Calculated properties

Task: estimate the DFT-LDA result for 3C-SiC (F4̄3m, No. 216).
Answer: density 3.268 g/cm³, mean distance to the nearest neighbour 1.877 Å, lattice constant a 4.335 Å and shortest distance from Si to another atom 1.877 Å
In experiments on it, the density is 3.2 g/cm³ (3C, 300 K) and a = 4.358 Å (β).

Task: estimate the MACE-MPA-0 (machine-learned potential) result for Ru2TaSn (Fm-3m) (on the lattice of Ru2FeSn).
Answer: shear modulus (Hill average) 48.61 GPa, Young's modulus (Hill average) 137.6 GPa, elastic constant C11 274.0 GPa, elastic constant C12 271.1 GPa, elastic constant C44 155.2 GPa and Poisson's ratio (Hill average) 0.416

Task: estimate the DFT-LDA result for a sheet of Ca2CuO2Br2 (+1.6% biaxial strain in its plane).
Answer: density of states within about 0.2 eV of the Fermi level 0.145 states/eV per atom, energy relative to the unstrained cell 6.477 meV/atom and mean in-plane stress, positive in tension 2.945 N/m

Q: What does PET-OMat-S (machine-learned potential) give for TiTaO₄ (Pnc2, No. 30) (remark: without LO-TO splitting)?
A: The top optical phonon is 709 cm⁻¹.

Q: What does MACE-MPA-0 (machine-learned potential) give for GaN?
A: The shear modulus (Hill average) is 102.0 GPa, the Young's modulus (Hill average) is 251.1 GPa, the elastic constant C11 is 309.8 GPa, the elastic constant C12 is 103.0 GPa, the elastic constant C13 is 56.24 GPa and the elastic constant C33 is 346.5 GPa.
Experiment gives it a shear modulus of 123 GPa (isotropic average of measured elastic constants), a Young's modulus of 294 GPa, a C11 of 390 GPa (wurtzite), a C12 of 145 GPa (wurtzite), a C13 of 110 GPa (wurtzite, 298 K) and a C33 of 398 GPa (wurtzite).

Q: What does CHGNet 0.3.0 (machine-learned potential) give for lithium niobite (LiNbO₂) (-1.2% strain applied along the [0001] axis)?
A: The energy relative to the unstrained cell is 0.409 meV/atom and the uniaxial stress, positive in tension is -1.091 GPa.

Task: estimate the MACE-MPA-0 (machine-learned potential) result for alpha-Sn (Fd-3m).
Answer: volume 36 Å³ per atom
In experiments on Sn (Fd-3m), the volume is 34.19 Å³/atom (diffraction).

Task: estimate the DFT (PBE) result for SnSi₅C₄Ge₂ (P3m1, No. 156) ((101̄0) plane strained biaxially by +1.5%, remaining dimensions unchanged).
Answer: density of states within about 0.4 eV of the Fermi level 0.170 states/eV per atom, energy relative to the unstrained cell 6.223 meV/atom and mean in-plane stress, positive in tension 4.417 GPa

Q: What does DFT (PBE) give for Fe2Cu2InAl (P-6m2) (at 10 GPa)?
A: The density of states at the Fermi level is 0.985 states/eV per atom, the spin polarisation near the Fermi level is -64.36 % and the largest spin moment on one atom is 2.204 μB.

Q: What does DFT (PBEsol) give for Sb₂Se₃ (P6₁, No. 169)?
A: The energy of formation is -0.1 eV per atom.
In experiments on Sb2Se3 (phase not stated), the formation enthalpy is -133 kJ/mol (298.15 K, derived from enthalpy of mixing at 935 K, liquid mixing calorimetry).

Q: What does DFT (PBEsol) give for ordered AlP₀.₂As₀.₈ (I4̄m2, No. 119) (in the Ga₅PAs₄ lattice)?
A: The hole mass (harmonic mean over directions) is 0.243 m_e.

Task: estimate the PET-OMAD-S (machine-learned potential) result for LiInO₂ (R3̄m, No. 166) (-0.75% strain applied along the [0001] axis).
Answer: energy relative to the unstrained cell 0.237 meV/atom and uniaxial stress, positive in tension -0.944 GPa

Task: estimate the PET-OMat-S+D3(BJ) (machine-learned potential) result for ordered Ga₀.₂₅Al₀.₇₅N (Cm, No. 8) (biaxial ε_∥ = +2.4%, (001) plane).
Answer: energy relative to the unstrained cell 14.25 meV/atom and mean in-plane stress, positive in tension 8.612 GPa

Task: estimate the DFT (PBE) result for ordered Ga₀.₅Al₀.₅N (P3m1, No. 156) (biaxial ε_∥ = -3%, (0001) plane).
Answer: hole mass (harmonic mean over directions) 0.663 m_e, energy relative to the unstrained cell 28.70 meV/atom and mean in-plane stress, positive in tension -14.27 GPa

Q: What does MACE-MPA-0+D3(BJ) (machine-learned potential) give for defect stannite ZnGa₂S₄?
A: The energy of formation is -0.8 eV per atom.

Q: What does DFT (PBEsol) give for Li₂PtGa (F4̄3m, No. 216) (remark: without LO-TO splitting)?
A: The top optical phonon is 434 cm⁻¹.

Q: What does SevenNet-l3i5 (machine-learned potential) give for HfZr₂TiO₈ (I4̄, No. 82) ((110) plane strained biaxially by +1.5%, remaining dimensions unchanged)?
A: The energy relative to the unstrained cell is 4.552 meV/atom and the mean in-plane stress, positive in tension is 3.983 GPa.

Task: estimate the DFT (PBEsol) result for HfMoPt₈ (P1̄, No. 2) (+1.2% strain applied along the [001] axis).
Answer: longest distance from Mo to its first shell of neighbours 2.803 Å and mean transverse strain -0.387 %

Task: estimate the AM05 result for LuAl3O6 (R3) (+1.6% uniaxial strain along [1-100]).
Answer: calculated band gap 4.7 eV

Q: What does DFT (PBE) give for Al₆P₅As (P3m1, No. 156) (under an applied pressure of 1 GPa)?
A: The mean electron mass is 0.33 electron masses.

Task: estimate the PET-MAD-S 1.6 (machine-learned potential) result for Cd2SSe (P3m1).
Answer: volume 27 Å³ per atom

Q: What does DFT (PBE) give for HfTaNbC₃ (P3m1, No. 156)?
A: The volume is 12 Å³ per atom.

Q: What does PET-OMat-S (machine-learned potential) give for Zn2SSe (P-4m2) (+1% biaxial strain in the (001) plane)?
A: The volume is 22 Å³ per atom.

Task: estimate the optB86b-vdW result for cubic BaTiO₃ (biaxial ε_∥ = -1.5%, (001) plane).
Answer: hole mass (harmonic mean over directions) 1.134 m_e